Simulation summary

When cubic SrSnO3 (space group Pm-3m) (at 4 GPa) is calculated with r2SCAN meta-GGA, the average volume per atom is 13.2 Å³/atom. In the lab, SrSnO3 (Pnma) at ambient pressure shows a volume of 13.13 Å³/atom (diffraction).
We ran r2SCAN+rVV10 on orthorhombic WAl (space group Cmmm) and found that its average volume per atom is 15.1 Å³/atom.
When orthorhombic GeNbO₃ (space group Amm2) is calculated with DFT (PBE), the average volume per atom is 13.5 Å³/atom.
We ran DFT (PBEsol) on cubic PbTiO₃ and found that its average volume per atom is 12.1 Å³/atom. Measurements on PbTiO3 (P4mm) find a volume of 12.66 Å³/atom (90 K, diffraction).
We ran DFT (PBE) on cubic TiBrCl (space group F4̄3m) and found that its average volume per atom is 22.6 Å³/atom.
We ran DFT (PBEsol) on orthorhombic FeCo₃PtNi₃ (space group Pmm2) (-2.4% [010] uniaxial strain) and found that its average volume per atom is 11.1 Å³/atom.
We ran r2SCAN meta-GGA on cubic FeF₃ (space group Pm3̄m) (under biaxial strain of +0.8% in the (001) plane) and found that its average volume per atom is 14.6 Å³/atom. Experimentally, unstrained FeF3 (R-3c) has a volume of 12.98 Å³/atom (diffraction).
When monoclinic GdZnAs (space group P2₁/m) is calculated with PBE+U, the average volume per atom is 21.0 Å³/atom.
When hexagonal TiO₂ (space group P6₂22) (under biaxial strain of -3% in the (112̄0) plane) is calculated with GFN1-xTB (tight binding), the average volume per atom is 16.6 Å³/atom. Experiment gives unstrained TiO2 (P42/mnm) a volume of 10.41 Å³/atom (diffraction).
When trigonal InGaPAs (space group P3m1) (under biaxial strain of +1% in the (0001) plane) is calculated with r2SCAN+D3(BJ), the average volume per atom is 24.3 Å³/atom.
When rhombohedral Cd₃Hg₂Zn₂Te₇ (space group R3m) (under biaxial strain of +2.25% in the (0001) plane) is calculated with CHGNet 0.3.0 (machine-learned potential), the average volume per atom is 34.8 Å³/atom.
We ran MACE-MPA-0 (machine-learned potential) on tetragonal TaSbSe₅ (space group I4mm) and found that its average volume per atom is 47.3 Å³/atom.
When orthorhombic YInAlN₃ (space group Imm2) is calculated with DFT (PBEsol), the average volume per atom is 11.8 Å³/atom.
When tetragonal Mg₃STe₂ (space group I4̄m2) is calculated with DFT (PBE), the average volume per atom is 30.1 Å³/atom.
We ran vdW-DF-C09 on cubic BiSn (space group Fm3̄m) and found that its average volume per atom is 31.3 Å³/atom.
We ran DFT (PBE) on cubic CsO₄Cl (space group F4̄3m) (under biaxial strain of +3.6% in the (111) plane) and found that its average volume per atom is 22.7 Å³/atom. In the lab, unstrained CsO4Cl (F-43m) shows a volume of 21.01 Å³/atom (diffraction).
We ran DFT (PBEsol) on NaCl-type AgCl and found that its average volume per atom is 20.2 Å³/atom. Measurements on it find a volume of 21.33 Å³/atom (diffraction).
We ran DFT (PBE) on rhombohedral LaFeS₃ (space group R3m) and found that its average volume per atom is 20.2 Å³/atom.
We ran r2SCAN meta-GGA on tetragonal TeSe₃ (space group P4/mmm) (-0.8% [001] uniaxial strain) and found that its average volume per atom is 24.7 Å³/atom.
We ran DFT (PBE) on cubic MgTlH₃ (space group Pm3̄m) and found that its average volume per atom is 13.2 Å³/atom.
When rhombohedral PbMg₃S₄ (space group R3m) (pressurized to 1.5 GPa) is calculated with DFT (PBEsol), the average volume per atom is 24.3 Å³/atom.
We ran r2SCAN meta-GGA on Nb6CoCu (space group Pm-3) (-1.6% uniaxial strain along [001]) and found that its average volume per atom is 16.2 Å³/atom.
When trigonal Cd₂SeTe (space group P3m1) is calculated with bond-order (force field), the average volume per atom is 30.7 Å³/atom.
When quartz-type GaPO₄ (under biaxial strain of +3.6% in the (0001) plane) is calculated with PET-OMat-S+D3(BJ) (machine-learned potential), the average volume per atom is 13.6 Å³/atom. Measurements on unstrained GaPO4 (P3121) find a volume of 12.74 Å³/atom (293 K, diffraction).